Calculated properties

[PET-OMAD-S (machine-learned potential)] trigonal calcium cadmium arsenide (CaCd2As2) in P-3m1, No. 164 (remark: without LO-TO splitting): highest optical phonon frequency at Γ = 188 cm^-1
[r2SCAN] tetragonal barium tungsten oxide (BaWO4) in I41/amd, No. 141 (remark: without LO-TO splitting): highest optical phonon frequency at Γ = 955 cm^-1 [measured: BaWO4 (I41/a): highest zone-centre phonon 925 cm⁻¹ (spontaneous Raman)]
[r2SCAN] orthorhombic Ca-Ag-Ga compound CaAg3Ga2 in Cmmm, No. 65, (001) biaxial strain, ε = -2% (remark: without LO-TO splitting): highest optical phonon frequency at Γ = 245 cm^-1
[PBEsol] orthorhombic CN in Pnnm, No. 58, (010) biaxial strain, ε = -3% (remark: without LO-TO splitting): highest optical phonon frequency at Γ = 1426 cm^-1 [measured: unstrained CN (Pbca): highest zone-centre phonon 2340 cm⁻¹ (20 K, Raman spectroscopy)]
[PBEsol] Ca3SrO4 in Cmmm (remark: without LO-TO splitting): highest optical phonon frequency at Γ = 480 cm^-1
[HSE06] tetragonal tungsten oxide (WO3) in P-421m, No. 113, (100) biaxial strain, ε = -1.5% (remark: without LO-TO splitting): highest optical phonon frequency at Γ = 1082 cm^-1
[SOGGA] TlI in Fm-3m (remark: without LO-TO splitting): highest optical phonon frequency at Γ = 57 cm^-1 [measured: TlI (CsCl type, Pm-3m): zone-centre TO phonon 52 cm⁻¹]
[HISS+SOC] rhombohedral CaB2TiO6 in R-3c, No. 167, constrained to the CaB2HfO6 lattice (remark: without LO-TO splitting): highest optical phonon frequency at Γ = 1233 cm^-1
[PBEsol] monoclinic magnesium cadmium mercury selenide (Mg3CdHg2Se6) in C2/m, No. 12, constrained to the Mg3CdHg2S6 lattice (remark: without LO-TO splitting): highest optical phonon frequency at Γ = 353 cm^-1
[LDA] tetragonal Co-Ni-Zn compound CoNiZn2 in P4/mmm, No. 123 (remark: without LO-TO splitting): highest optical phonon frequency at Γ = 302 cm^-1
[HSE03] ZnPd2Cu in Fm-3m, -1.6% biaxial strain in the (110) plane (remark: without LO-TO splitting): highest optical phonon frequency at Γ = 228 cm^-1
[PET-OMat-S (machine-learned potential)] Bi2TiO5 in Cmc21 (remark: without LO-TO splitting): highest optical phonon frequency at Γ = 835 cm^-1
[r2SCAN] Na2YAgI5Br in P1 (remark: without LO-TO splitting): highest optical phonon frequency at Γ = 188 cm^-1
[r2SCAN] orthorhombic lanthanum cobalt bismuth arsenide (La2Co4Bi3As) in Amm2, No. 38 (remark: without LO-TO splitting): highest optical phonon frequency at Γ = 295 cm^-1
[rigid-ion Morse (force field)] tetragonal zirconium tin oxide (ZrSnO4) in I-4m2, No. 119 (remark: without LO-TO splitting): highest optical phonon frequency at Γ = 891 cm^-1
[PBEsol] tetragonal PtCaGeSi2 in I4mm, No. 107, constrained to the CaNiGeSi2 lattice (remark: without LO-TO splitting): highest optical phonon frequency at Γ = 406 cm^-1
[r2SCAN] cubic Zr-Co-Bi compound ZrCoBi in F-43m, No. 216, +2% [110] uniaxial strain (remark: without LO-TO splitting): highest optical phonon frequency at Γ = 219 cm^-1
[rVV10] 2H-TaS2, +1.5% [1-100] uniaxial strain (remark: without LO-TO splitting): highest optical phonon frequency at Γ = 382 cm^-1 [measured: unstrained TaS2 (2H, P63/mmc): highest zone-centre phonon 400 cm⁻¹ (Raman spectroscopy)]
[PBEsol] orthorhombic Ta-Rh-Pt compound TaRhPt in Imm2, No. 44 (remark: without LO-TO splitting): highest optical phonon frequency at Γ = 193 cm^-1
[BEEF-vdW] tetradymite (Bi2Te2S) in R-3m (remark: without LO-TO splitting): highest optical phonon frequency at Γ = 190 cm^-1
[GFN1-xTB (tight binding)] tetragonal Nb-Pt compound Nb7Pt in P4/mmm, No. 123 (remark: without LO-TO splitting): highest optical phonon frequency at Γ = 179 cm^-1
[PET-OMat-S+D3(BJ) (machine-learned potential)] tetragonal rubidium lithium molybdenum oxide (RbLiMoO4) in I-4, No. 82 (remark: without LO-TO splitting): highest optical phonon frequency at Γ = 856 cm^-1
[PBEsol] Mg2HgZnTe4 in Pmm2 (remark: without LO-TO splitting): highest optical phonon frequency at Γ = 261 cm^-1
[PBEsol] tetragonal ordered HgS0.5Te0.5 in P-4m2, No. 115 (remark: without LO-TO splitting): highest optical phonon frequency at Γ = 213 cm^-1
[rVV10] monoclinic Pd2GeO6 in C2/m, No. 12 (remark: without LO-TO splitting): highest optical phonon frequency at Γ = 573 cm^-1
[r2SCAN+D3(BJ)] hexagonal TiSeTe in P63mc, No. 186, constrained to the ZrSeTe lattice (remark: without LO-TO splitting): highest optical phonon frequency at Γ = 261 cm^-1
[SevenNet-l3i5 (machine-learned potential)] tetragonal Mo-Ag compound MoAg8 in I4/mmm, No. 139 (remark: without LO-TO splitting): highest optical phonon frequency at Γ = 140 cm^-1
[PBEsol] trigonal strontium indium arsenide (SrInAs) in P3m1, No. 156 (remark: without LO-TO splitting): highest optical phonon frequency at Γ = 166 cm^-1
[PBEsol] tetragonal Ir-Pt-Sn compound IrPtSn4 in P4/mmm, No. 123, +1.6% biaxial strain parallel to (001), zero out-of-plane strain (remark: without LO-TO splitting): highest optical phonon frequency at Γ = 182 cm^-1
[r2SCAN+D3(BJ)] trigonal Ge3S3SeTe2 in P31m, No. 157, constrained to the Hf3S3SeTe2 lattice (remark: without LO-TO splitting): highest optical phonon frequency at Γ = 307 cm^-1
[HSE06+D3(BJ)] hexagonal titanium telluride (TiTe2) in P63mc, No. 186, +4.5% biaxial strain parallel to (0001), zero out-of-plane strain (remark: without LO-TO splitting): highest optical phonon frequency at Γ = 285 cm^-1
[PBEsol] CdGa4Bi4Te in R3m (remark: without LO-TO splitting): highest optical phonon frequency at Γ = 191 cm^-1